Computed values

Task: estimate the PBEsol result for Mg2CdHg3Te6 (C2).
Answer: hole mass (harmonic mean over directions) 0.106 m_e and energy of mixing from MgHg2Te3 and MgCd2Te3 in the I-4m2 structure 1.213 meV/atom

Q: What does r2SCAN give for Cd2HgSSe2 (Imm2)?
A: The hole mass (harmonic mean over directions) is 0.167 m_e.

Task: estimate the r2SCAN result for Zn4SnSiO8 (F-43m) (remark: doubtful: two programs disagree under PBEsol).
Answer: hole mass (harmonic mean over directions) 2.373 m_e

Task: estimate the LDA result for Ag2Al2Se3S (C2).
Answer: hole mass (harmonic mean over directions) 0.410 m_e and energy of mixing from AgAlSe2 and AgAlS2 in the I-42d structure 2.485 meV/atom

Task: estimate the PBE result for InAl2GaO6 (R3) (remark: doubtful).
Answer: hole mass (harmonic mean over directions) 1.625 m_e

Q: What does GLLB-SC give for a free-standing 2D crystal of Ga2SeS (P3m1) (1 monolayer)?
A: The hole mass (harmonic mean over directions) is 3.018 m_e.

Task: estimate the LDA result for AlInO3 (R3c).
Answer: hole mass (harmonic mean over directions) 2.618 m_e

Q: What does PBEsol give for Rb2K2AlGa3H16 (Fmmm)?
A: The hole mass (harmonic mean over directions) is 0.376 m_e.

Task: estimate the PBE result for Sn3GeS6Se2 (C2/m) (remark: doubtful).
Answer: hole mass (harmonic mean over directions) 0.685 m_e

Q: What does PBEsol give for LaYSc2O6 (R3) (remark: doubtful)?
A: The hole mass (harmonic mean over directions) is 2.268 m_e.

Task: estimate the PBE+D3(BJ) result for a free-standing 2D crystal of 2H-WSSe (2 monolayers).
Answer: hole mass (harmonic mean over directions) 1.063 m_e

Q: What does PBE+D3(BJ) give for ZnSn3O4 (I4mm)?
A: The hole mass (harmonic mean over directions) is 1.198 m_e.

Q: What does non-SCC DFTB+LJ (tight binding) give for a free-standing 2D crystal of BN (P-6m2) (4 monolayers)?
A: The hole mass (harmonic mean over directions) is 0.654 m_e.

Task: estimate the PBE+D3(BJ) result for 3R-MoSe2 (R3m).
Answer: hole mass (harmonic mean over directions) 0.885 m_e
Experiment gives MoSe2 (P63/mmc) a hole mass of 0.6 m_e (monolayer, 80 K, micro-ARPES).

Task: estimate the LDA result for double perovskite Ba2LiReO6 (Fm-3m) (remark: doubtful).
Answer: hole mass (harmonic mean over directions) 2.269 m_e

Q: What does r2SCAN give for Ag2Mg4Ga2Se3S5 (P1)?
A: The hole mass (harmonic mean over directions) is 1.265 m_e and the energy of mixing from AgMg2GaS4 and AgMg2GaSe4 in the Pmn21 structure is 2.375 meV/atom.

Task: estimate the PBE result for Y3ScAl2N6 (C2).
Answer: hole mass (harmonic mean over directions) 0.430 m_e and highest zone-centre vibration of the computed cell 626.8 cm⁻¹

Task: estimate the r2SCAN result for KLaZr2O6 (I-42m).
Answer: hole mass (harmonic mean over directions) 1.354 m_e

Q: What does PBE give for In4GaAlP6 (Pm)?
A: The hole mass (harmonic mean over directions) is 0.162 m_e and the energy of mixing from Ga5AlP6 and In5AlP6 in the Pm structure is 10.56 meV/atom.

Q: What does PBE give for Ga5Sb2P2As (P1)?
A: The hole mass (harmonic mean over directions) is 0.071 m_e and the energy of mixing from Ga5P4As and Ga5Sb4As in the I-4 structure is 26.72 meV/atom.

Q: What does PBE give for CSiO4 (C2221)?
A: The hole mass (harmonic mean over directions) is 2.001 m_e.

Q: What does optB88-vdW give for a free-standing 2D crystal of AlCl3 (C2/m) (3 monolayers)?
A: The hole mass (harmonic mean over directions) is 1.864 m_e.

Q: What does PBEsol give for SnSiO4 (Pc) (remark: doubtful)?
A: The hole mass (harmonic mean over directions) is 4.913 m_e.

Task: estimate the mBJ result for ZrSnHf4O12 (I222) (remark: doubtful).
Answer: hole mass (harmonic mean over directions) 3.284 m_e